DFT results

We ran r2SCAN on the point defect Sr_Ba in Ba3MnN3 (barium manganese nitride) (P63/m, #176) (1 in every 12 substituted) (remark: doubtful: the cells may be in different spin or electronic states, so their differences needn't come from the stated change) and found that its density of states within about 0.4 eV of the Fermi energy is 0.346 states/eV per atom, its spin polarization near EF is 68.73 %, its total magnetization of the cell is 4.005 μ_B and its maximum local spin moment is 1.164 μ_B.
We ran r2SCAN on the point defect Lu_Sc (next to 4 As and 2 Se) in Sc5As2Se2 (Cmce, #64) (1 in every 20 substituted) and found that its lattice constant a is 13.54 angstrom, its unit-cell edge length b is 7.236 angstrom, its unit-cell edge length c is 7.242 angstrom, its mean distance between the dopant and its 6 nearest neighbours is 2.775 angstrom and its relative change in mean atomic volume is 0.685 %.
When a nanosheet of SnBiSbTe4 is calculated with PBEsol, the ionization energy is 4.96 eV.
When a (11-20)-oriented surface of Cd3ZnSTe3 (R3m, #160) (film 8.8 angstroms in thickness) is calculated with HSE06, the average nearest-neighbour interatomic distance is 2.621 angstrom, the separation of the film's two opposite outermost atomic planes is 7.503 angstrom and the shortest interatomic distance is 2.477 angstrom.
We ran EV93 on beta-tridymite SiO2 and found that its conduction-band effective mass is 0.61 mₑ. Experimentally, SiO2 (amorphous) has an electron mass of 0.5 m_e (film, tunnelling effective mass, thermally grown thin oxide, Fowler-Nordheim tunnelling).
We ran PBEsol+DMFT on the (101) surface of NaFeP (P4/nmm) (9.8 Å film) and found that its max. long-lived d moment (PM state) is 1.675 μ_B and its highest instantaneous on-site magnetic moment of the d electrons is 2.179 μ_B.
When a (110)-cut slab of intermetallic HfIrSn (approximately 9 Å thick, with Ru on the outermost Ir sites) is calculated with PBEsol, the average nearest-neighbour interatomic distance is 2.634 angstrom, the thickness d from the bottommost to the topmost atom is 6.709 angstrom and the substituent–host NN distance in the slab is 2.586 angstrom.
When a (10-10)-oriented surface of CdCN2 (R-3m, #166) (film 5.1 angstroms in thickness) is calculated with HISS, the calculated VBM–CBM gap is 0.27 eV.
We ran PBEsol on the (11-20) surface of AuCuF6 (R-3) (10.6 Å film) and found that its surface energy γ is 0.53 J m⁻².
When the neutral point defect H_i in intermetallic Mg5Sc6Al (Cmmm, #65) (36-atom supercell, referenced to the pure elements) is calculated with r2SCAN, the E_f is -0.49 eV.
We ran PBEsol on the neutral point defect V_In (site 1 of 4) in intermetallic CaCu4In8 (C2/m, #12) (26 atoms per supercell) and found that its density of states within about 0.4 eV of the Fermi energy is 0.332 states/eV per atom.
We ran r2SCAN+SOC on a neutral In vacancy in Ti2Pd2InGa (P-6m2) (36-atom cell) and found that its density of states within about 0.4 eV of the Fermi energy is 0.646 states/eV per atom.
When the point defect Cd_Cu in intermetallic Sc4AgCu2Zn (R-3m, #166) (1 in every 8 substituted) is calculated with MACE-MPA-0 (machine-learned potential), the energy of substitution is 0.00 eV.
When the (10-10) surface of Rh2NiZn3 (P-3m1) (3.6 Å film) is calculated with PBEsol, the E_vac − EF is 4.68 eV.
We ran HSE06 on the point defect C_N (4-fold site) in LiCaMgSiN3 (C2/m, #12) (1 in every 12 substituted) and found that its calculated maximum gap around the Fermi energy is 2.221 eV, its calculated HOMO-LUMO gap is 1.519 eV, its total magnetization of the cell is 1 μ_B and its maximum local spin moment is 0.386 μ_B. Experiment gives LiCaMgSiN3 (C2/m) a band gap of 4.6 eV (powder, doped, UV/vis reflectance edge).
When the (001) surface of HfPd4Au4 (I4/mmm) (3.9 Å film) is calculated with BEEF-vdW, the E_vac − EF is 5.07 eV.